## TiCo2Al5 (P2/m)
r²SCAN+rVV10 results
enthalpy of formation: -0.16 eV/atom

## MnRhCu6 (Fmmm)
PBEsol results
enthalpy of formation: 0.05 eV/atom

## Sr10N4SeS3 (P1, no. 1), under biaxial strain of -3% in the (010) plane, other dimensions fixed
AM05 results
electron effective mass m*: 0.29 m_e

## ReO3-type tungstic oxide, at 20 GPa
HSE06 results
volume per atom: 12.8 A^3/atom
measured: WO3 (P21/c) at ambient pressure: volume = 13.24 Å³/atom (diffraction)